First-principles data

Formula, Space group, System, Functional, E_f [eV per atom], expt.
ScSbS3, P21/m, -, r²SCAN+rVV10, -1.22, -
Ag3Pb2Sn3P6, I-43m, -, r²SCAN, -0.03, -
V3Si2O8, Pc, -, r²SCAN+U, -2.73, -
MgHf3CN3, Pm-3m, -, r²SCAN, -1.65, -
Sc2PtAuSnSb, Pmm2, -, HSE, -1.09, -
Co3Te4, Fd-3m, -, r²SCAN, -0.09, -
Tb5Fe12Sb7, P4/mmm, -, r²SCAN, -0.52, -
ZnBe3Se4, R3m, -, HSE, -0.88, -
ZnGeN2, P-4m2, -, HSEsol, -0.31, -
CsGeCl3, P21/c, -, r²SCAN+rVV10, -1.59, -
Ga3OCl5, P-1, -, r²SCAN+rVV10, -1.40, -
CaThF6, P321, -, r²SCAN+U, -4.33, -
ScInO, R-3m, -, r²SCAN, -2.22, -
ReSi2, P6222, no spin, r²SCAN, -0.05, "ReSi2 (phase not stated): formation enthalpy -90.3 kJ/mol (298 K, nominal disilicide, real composition probably ReSi1.75)"
Ta9Ir8AuGa2Ge7, I-4m2, -, r²SCAN, -0.63, -
Ca3Sc4Bi4, Immm, -, r²SCAN, -0.72, -
Bi4Rh4O13, F-43m, -, r²SCAN, -1.10, -
LiScIrAs, F-43m, -, r²SCAN, -0.83, -
1T-MoTe2, -, -, vdW-DF-cx, -0.09, "MoTe2 (P21/m): formation enthalpy -84 kJ/mol (powder, 298.15 K, quoted from O'Hare and Hope)"
hexagonal ZnTe, P63mc, -, HSEsol, -0.58, ZnTe (F-43m): formation enthalpy -28.1 kcal/mol (298 K)
SrLaC4, P2/c, -, r²SCAN, -0.19, -
SrWON2, Pc, -, r²SCANh, -1.57, -
TiTa5B12, P6/mmm, -, r²SCAN, -0.77, -
K2FeGeO4, I-4, -, r²SCAN+U, -1.89, -
Nb3P, I-4, -, r²SCAN, -0.70, -
Li2Zr2N3, R-3m, -, r²SCAN+rVV10, -1.53, -
Bi8Te, Pnma, -, r²SCAN+rVV10, -0.03, -
Ga3AlO6, P-1, -, r²SCAN, -2.38, -
Hf2O(SO4)3, R-3c, -, r²SCAN, -2.19, -
CuGe2BP4, I-42m, -, HSE06+D3, -0.18, -
Ti6Fe7, I4/mmm, -, r²SCAN, -0.20, -
PdV2S6, C2/m, -, r²SCAN+rVV10, -0.75, -